Measurements on AlSb (F-43m) find a volume of 28.86 Å³/atom (diffraction). At the GGA-PBEsol level, cubic aluminum antimonide shows a cell volume per atom of 29.3 Å³ per atom.